Calculated properties

[MACE-MPA-0 (machine-learned potential)] Ru3Rh (P-6m2, No. 187): shear modulus (Hill average) = 191.8 GPa, Young's modulus (Hill average) = 483.6 GPa, elastic constant C11 = 642.1 GPa, elastic constant C12 = 206.3 GPa, elastic constant C13 = 188.0 GPa, elastic constant C33 = 584.8 GPa
[PBEsol] gold (Fm-3m, No. 225), (001) biaxial strain, ε = -2% (remark: doubtful): energy relative to the unstrained cell = 3.004 meV/atom
[rSCAN] ordered Na0.25Li0.75I (Pm-3m, No. 221): calculated band gap = 4.75 eV
[r²SCAN] rocksalt calcium telluride (Fm-3m, No. 225), P = 1 GPa: volume = 31.8 Å³ per atom [measured: CaTe (Fm-3m) at ambient pressure: volume = 31.93 Å³/atom (diffraction)]
[GW (G₀W₀@PBE)] rocksalt lithium bromide: calculated band gap = 7.33 eV [measured: band gap = 7.6 eV (rock salt, mostly low-temperature values)]
[PET-OMAD-S (machine-learned potential)] body-centered tetragonal indium, (110) biaxial strain, ε = +1.5%: volume = 25.6 Å³ per atom [measured: unstrained In (I4/mmm): volume = 26.02 Å³/atom (diffraction)]
[PBEsol] VTaC2 (P-6m2, No. 187): lowest optical phonon at the zone centre (negative if imaginary) = 253.7 cm⁻¹
[PBEsol] SnPb3Se4 (Pm-3m, No. 221): elastic Debye temperature = 212.5 K
[LDA] α-titanium, P = 10 GPa: volume = 15.1 Å³ per atom [measured: Ti (P63/mmc) at ambient pressure: volume = 17.66 Å³/atom (diffraction)]
[vdW-DF-cx] zincblende titanium carbide (F-43m, No. 216): mean electron mass = 0.53 electron masses
[r²SCAN] D022 niobium trialuminide, +2% [110] uniaxial strain (remark: doubtful): electron-phonon coupling constant λ = 0.078, electrons' mean free path at 300 K = 47.77 nm
[GFN1-xTB (tight binding)] 3C-silicon carbide (F-43m, No. 216), -2% [001] uniaxial strain: hole mass (harmonic mean over directions) = 0.741 m_e, energy relative to the unstrained cell = 3.436 meV/atom, uniaxial stress, positive in tension = -4.821 GPa [measured: unstrained SiC (3C, F-43m): hole mass = 0.45 m_e]